Al(OH)2Br·2H2O (C2/c): theory against experiment

Volume. Calculations give 10.74 Å³/atom with r2SCAN+rVV10. In the lab it is 10.96 Å³/atom (296 K, diffraction).